Al2Se3S2 [#8] by PET-OMAD-S (machine-learned potential) -> bulk modulus 30 GPa
MnFePd2 [#139] by SevenNet-l3i5 (machine-learned potential) (remark: not the ground state) -> elastic constant C44 70.65 GPa, Poisson's ratio (Hill average) 0.359, longitudinal speed of sound in a polycrystal 5.024 km/s, transverse speed of sound in a polycrystal 2.358 km/s, elastic Debye temperature 323.1 K
C24H15F6O8PSe8 [#2] by r2SCAN+D3(BJ) -> shear modulus (Hill average) 7.52 GPa, Young's modulus (Hill average) 19.58 GPa, Poisson's ratio (Hill average) 0.302
K7CuO4 [#44] by MACE-MPA-0 (machine-learned potential) (remark: doubtful: it relaxed to a cell whose proportions differ from the given one's by over 8%; without LO-TO splitting) -> highest zone-center phonon 367 cm⁻¹
PdNi6Co2In3 [P3m1] by PET-OMat-S (machine-learned potential) -> elastic constant C11 246.9 GPa, elastic constant C12 121.8 GPa, elastic constant C13 90.21 GPa, elastic constant C33 234.9 GPa, elastic constant C44 23.45 GPa
SiO2 [#141] by RPA@r2SCAN -> formation energy -2.87 eV per atom; vs experiment: SiO2 (cristobalite): formation enthalpy = -909.5 kJ/mol, or -3.142 eV/atom (298 K, marked uncertain)
BaNbSbO6 [P312] by GGA-PBEsol -> formation energy -2.41 eV per atom
GdLi2Au3 [#123] by GGA-PBEsol -> density 12.08 g/cm³, mean distance to the nearest neighbour 2.784 Å, lattice constant a 3.304 Å, lattice constant c 9.595 Å, mean distance from the Gd site to its 14 nearest neighbours 3.173 Å
α-Bi2SeO5 by GGA-PBEsol -> calculated smallest direct gap 2.867 eV
Pb3TaZr2O9 [P-3m1] by vdW-DF -> density of states within about 0.4 eV of the Fermi level 0.327 states/eV per atom
PbGe2Si5 [#25] by GFN1-xTB (tight binding) -> volume 24.7 Å³ per atom
Ti2V2C3N [#166] by PET-MAD-S 1.6 (machine-learned potential) -> elastic constant C44 194.2 GPa, Poisson's ratio (Hill average) 0.224, longitudinal speed of sound in a polycrystal 9.220 km/s, transverse speed of sound in a polycrystal 5.502 km/s, elastic Debye temperature 858.8 K; vs experiment: Ti2V2C3N (alloy, Fm-3m): Poisson's ratio = 0.2 (sound velocity)
ZnCdHg4S2Se4 [#8] by GGA-PBEsol -> formation energy -0.34 eV per atom
Ru2CuAl4 [#166] by GAM -> calculated band gap 0.00 eV
Ti3PbO [Pm-3m] by HSE -> elastic constant C44 85.18 GPa, largest spin moment on one atom 1.074 μB, Poisson's ratio (Hill average) 0.139, longitudinal speed of sound in a polycrystal 5.205 km/s, transverse speed of sound in a polycrystal 3.369 km/s, elastic Debye temperature 441.3 K
PbFI, ultrathin sheet, -1% uniaxial strain in its plane, at right angles to a shortest lattice vector by SevenNet-0 (machine-learned potential) -> energy relative to the unstrained cell 0.324 meV/atom, uniaxial stress, positive in tension -0.344 N/m
Ti2Mo8AlNi [#2], at 3 GPa by r²SCAN -> longest distance from Al to its first shell of neighbours 3.172 Å, change in volume -1.408 %
Cu2SiS2Se [#44] by GGA-PBEsol (remark: doubtful: the gap is so narrow that the bands may be inverted) -> hole mass (harmonic mean over directions) 0.245 m_e
Nb4Co3Ni3Al2 [#6] by PET-OMat-S (machine-learned potential) -> formation energy -0.33 eV per atom
Nb5TaC3N3 [#156] by GGA-PBEsol -> volume 11.0 Å³ per atom
K2AgAuSe2 [P-6m2] by HSE -> bulk modulus 32 GPa
C10H4Cl5NO2S [P-1], -2% uniaxial strain along [001] by rev-vdW-DF2 -> energy relative to the unstrained cell 0.189 meV/atom, uniaxial stress, positive in tension -0.174 GPa
TaV5Rh2 [#115], -2% biaxial strain in the (001) plane by HSE -> calculated band gap 0.00 eV
Mo3Re5 [#123] by HSE -> density of states within about 0.2 eV of the Fermi level 0.682 states/eV per atom
W2CoNi2Si4 [P3m1] by SCAN (remark: doubtful: it includes the strain energy of another functional's geometry) -> formation energy -0.01 eV per atom
C8H12N4 [P-1] by r2SCAN+D3(BJ) (remark: without LO-TO splitting) -> highest zone-center phonon 3154 cm⁻¹
Sn4TeS7 [#156], +1.5% biaxial strain in the (0001) plane by GW (G0W0 from r2SCAN) -> calculated smallest direct gap 1.787 eV
BaCr2O5 [#59], +4.5% uniaxial strain along [001], other dimensions held by HSE -> calculated smallest direct gap 2.845 eV, uniaxial stress, positive in tension 3.135 GPa
NbAu [P4/mmm] by GGA-PBEsol (remark: doubtful: two programs disagree under PBEsol) -> reflectance at 589 nm 60.45 %, refractive index at 589 nm 2.207, extinction coefficient at 589 nm 3.469, refractive index at 193 nm 2.196, extinction coefficient at 193 nm 2.452
Pd3Si4 [#12] by r²SCAN -> formation energy -0.29 eV per atom
CoPd5 [#65], spins parallel by r²SCAN -> magnetic moment 0.66 μB per atom
IrGe [#62], at 12 GPa by PET-OMAD-S (machine-learned potential) -> volume 14.5 Å³ per atom; vs experiment: IrGe (Pnma) at ambient pressure: volume = 15.37 Å³/atom (diffraction)